Calculated properties

We ran GGA-PBEsol on MgZn3Y2Si4 (space group Fmmm, no. 69) and found that its theoretical band gap is 0.0 eV. When B11 TiAg (+1.6% [110] uniaxial strain) is calculated with HISS, the volume is 17 Å³ per atom. In the lab, unstrained TiAg (P4/mmm) shows a volume of 17.17 Å³/atom (diffraction). We ran RPA@r2SCAN on H5NBr2 (space group Imm2, no. 44) and found that its energy of formation is -0.5 eV per atom. When Mg7S2Se3Te2 (space group R3m) (-1% biaxial strain in the (0001) plane) is calculated with HSE, the theoretical smallest direct gap is 2.157 eV. We ran MACE-MPA-0 (machine-learned potential) on InGa6P7 (space group Imm2, no. 44) (ε_biax = +0.8% in the (001) plane) and found that its energy relative to the unstrained cell is 1.019 meV/atom and its mean in-plane stress, positive in tension is 0.934 GPa. When In6SbPTe4 (space group C2/m) is calculated with SevenNet-l3i5 (machine-learned potential), the shear modulus (Hill average) is 17.51 GPa, the Young's modulus (Hill average) is 46.28 GPa, the Poisson's ratio (Hill average) is 0.321, the longitudinal speed of sound in a polycrystal is 3.196 km/s, the transverse speed of sound in a polycrystal is 1.640 km/s and the elastic Debye temperature is 178.5 K. We ran B3PW91 on stannite Ag2ZnSiSe4 and found that its theoretical band gap is 1.7 eV. We ran GGA-PBEsol on CsLaS2 (space group R-3m, no. 166) (remark: without LO-TO splitting) and found that its top optical phonon is 238 cm⁻¹. When SnB2TiS6 (space group R-3, no. 148) (ε_biax = -0.5% in the (0001) plane) is calculated with DFT-LDA, the lowest optical phonon at the zone centre (negative if imaginary) is 40.40 cm⁻¹. We ran HSE on Cd3HgTe4 (space group R3m) (at 2 GPa) and found that its lowest optical phonon at the zone centre (negative if imaginary) is 20.12 cm⁻¹. We ran WC on HfCoCuAl (space group Pmm2, no. 25) (in the TiCoCuAl lattice) and found that its density of states within about 0.2 eV of the Fermi level is 0.592 states/eV per atom and its mean Fermi velocity is 4.094 10⁵ m/s. When Ba3Lu2S6 (space group I4/mmm, no. 139) is calculated with GGA-PBEsol (remark: without LO-TO splitting), the top optical phonon is 360 cm⁻¹. When CS2 (carbon disulfide) (space group R-3c, no. 167) is calculated with r2SCAN+D3(BJ), the density is 1.607 g/cm³, the mean distance to the nearest neighbour is 1.551 Å, the lattice constant a is 11.98 Å, the lattice constant c is 15.20 Å and the mean distance from the S site to its first shell of neighbours is 1.551 Å. Experiment gives CS2 (Cmce) a density of 1.554 g/cm³. When MgAg3B (space group P63/mmc, no. 194) is calculated with LAK, the density of states within about 0.2 eV of the Fermi level is 0.146 states/eV per atom. We ran GGA-PBEsol on MgRhCuSn (space group F-43m, no. 216) and found that its bulk modulus is 129 GPa. When Cs2HOCl (space group P21/m) is calculated with r2SCAN+D3(BJ)-ATM, the mean electron mass is 0.41 electron masses. When V5Pd (space group Cmmm, no. 65) is calculated with SevenNet-l3i5 (machine-learned potential), the energy of formation is -0.1 eV per atom. We ran HSE on Nb3CuN (space group Pm-3m, no. 221) (in the Nb3AuN lattice) and found that its density of states within about 0.2 eV of the Fermi level is 0.731 states/eV per atom. We ran DFT-LDA on WMoIrRu (space group Pmmm) and found that its volume is 14 Å³ per atom. When Cs2Bi2O5 (space group P1, no. 1) (-0.75% [100] uniaxial strain) is calculated with r²SCAN, the energy relative to the unstrained cell is 0.311 meV/atom and the uniaxial stress, positive in tension is -0.579 GPa. We ran GGA-PBEsol on Mg3Zn4S7 (space group R3m) (on the lattice of Mg3Zn4Se7) and found that its theoretical band gap is 1.6 eV. When AuZnIn2 (space group P63/mmc) is calculated with GGA-PBEsol, the volume is 21 Å³ per atom. We ran r²SCAN on W (tungsten) (+0.75% [110] uniaxial strain) and found that its volume is 16 Å³ per atom. In experiments on unstrained W (Im-3m), the volume is 15.85 Å³/atom (298 K, diffraction). We ran vdW-DF3-opt2 on PbHgSn2Se4 (space group C2/m, no. 12) (remark: doubtful: it includes the strain energy of another functional's geometry) and found that its energy of formation is -0.4 eV per atom.